Task: estimate the DFT (r2SCAN) result for cubic perovskite KMgCl₃.
Answer: V/N 24.5 A^3/atom

Task: estimate the DFT (r2SCAN) result for LaRh₂Bi₂ in P4/nmm.
Answer: V/N 23.6 A^3/atom

Task: estimate the DFT (r2SCAN) result for Ba₂CeThO₆ in P2₁/c.
Answer: V/N 17.7 A^3/atom

Task: estimate the DFT (r2SCAN) result for CuAu-ordered Ga₀.₅Al₀.₅As.
Answer: V/N 22.8 A^3/atom

Task: estimate the DFT (r2SCAN) result for MgRhIrSn in F-43m.
Answer: V/N 15.6 A^3/atom

Task: estimate the DFT (r2SCAN) result for SrP₂ in P2₁/m.
Answer: V/N 23.1 A^3/atom

Task: estimate the DFT (r2SCAN) result for V₂Mn₃Ga₃ in Immm.
Answer: V/N 14.1 A^3/atom

Task: estimate the DFT (r2SCAN) result for ErMnSn₂ in Pbam.
Answer: V/N 22.6 A^3/atom

Q: What does DFT (r2SCAN) give for Sc₆Hf₂Zr in P6̄m2?
A: The V/N is 24.2 A^3/atom.

Q: What does DFT (r2SCAN) give for La₆Rh₂₀P₁₃ in P3̄?
A: The V/N is 16.0 A^3/atom.

Q: What does DFT (r2SCAN) give for Sr₂PdCuP₂ in P6̄m2?
A: The V/N is 21.4 A^3/atom.

Q: What does r2SCAN+rVV10 give for LiInThCl₆ in P3̄1c?
A: The V/N is 30.0 A^3/atom.

Task: estimate the DFT (r2SCAN) result for Ca5Y in Cm.
Answer: V/N 41.1 A^3/atom

Q: What does DFT (r2SCAN) give for Sr₂Pd₃Zn in P6₃/mmc?
A: The V/N is 20.4 A^3/atom.

Task: estimate the DFT (r2SCAN) result for Mg3CrH8 in P212121.
Answer: V/N 8.0 A^3/atom

Task: estimate the DFT (r2SCAN) result for Au13In2 in P-1.
Answer: V/N 18.8 A^3/atom

Q: What does DFT (r2SCAN) give for RbSmMo2O8 in Pbcn?
A: The V/N is 16.7 A^3/atom.
In experiments on RbSmMo2O8 (Pbcn), the volume is 16.46 Å³/atom (300 K, diffraction).

Task: estimate the DFT (r2SCAN) result for LiCa₂CuN₂ in P4₂/mnm.
Answer: V/N 15.2 A^3/atom

Q: What does DFT (r2SCAN) give for KNa2TlF6 in R3?
A: The V/N is 15.8 A^3/atom.

Task: estimate the DFT (r2SCAN) result for FeCu₂Zn in P4mm.
Answer: V/N 12.1 A^3/atom

Task: estimate the r2SCAN+rVV10 result for Na₂(NH₃)₈P₃H₃ in P2₁/m.
Answer: V/N 9.4 A^3/atom
In the lab, it shows a volume of 10.16 Å³/atom (123 K, diffraction).

Task: estimate the DFT (r2SCAN) result for Li₂HgGeF₈ in C2/m.
Answer: V/N 11.9 A^3/atom

Q: What does DFT (r2SCAN) give for CoRh2Zn in P4/mmm?
A: The V/N is 13.2 A^3/atom.

Task: estimate the r2SCAN+rVV10 result for SrCu2SnSe4 in I222.
Answer: V/N 24.9 A^3/atom